Simulation summary

SevenNet-l3i5 (machine-learned potential) predicts that hexagonal InGaBiI (P6_3mc) (remark: doubtful: it includes the strain energy of another functional's geometry) has a formation energy of -0.02 eV atom⁻¹.

hybrid DFT (HSE06) predicts that tetragonal CrTiCN (P4/mmm) has a magnetic moment of 0.64 μB/atom.

DFT (r2SCAN) predicts that Ba2SiN2Cl2 (C2/m) (at 2 GPa) has a volume of 25.0 Å³ per atom.

hybrid DFT (HSE06) predicts that orthorhombic CsCu2Br3 (Cmcm) has a theoretical minimum direct band gap of 3.149 eV. In experiments on it, the optical gap is 3.89 eV (powder, photoluminescence excitation peak at room temperature).

DFT (PBE) gives a free-standing 2D crystal of NbMoSe4 a DOS within ~0.2 eV of EF of 0.636 states/eV per atom.

DFT (PBEsol) predicts that orthorhombic Co2PdNi (Cmmm) has a DOS within ~0.2 eV of EF of 1.141 states/eV per atom, a Fermi-surface average of vF of 3.124 10⁵ m/s, a spin polarization ratio near the Fermi energy of -74.62 %, a largest local spin magnetic moment μ_spin of 1.751 μB, a directionally averaged bare plasma frequency of 6.709 eV and a (ρλ)_avg over directions of 5.955 10⁻¹⁶ Ω m².

r2SCAN+D3(BJ) gives orthorhombic Cu6AlPb (Pmm2) a DOS within ~0.2 eV of EF of 0.285 states/eV per atom.

SCAN predicts that tetragonal ordered PbS0.5Te0.5 (P4/mmm) has a relative energy vs. the P3m1 polymorph of 16.44 meV per atom.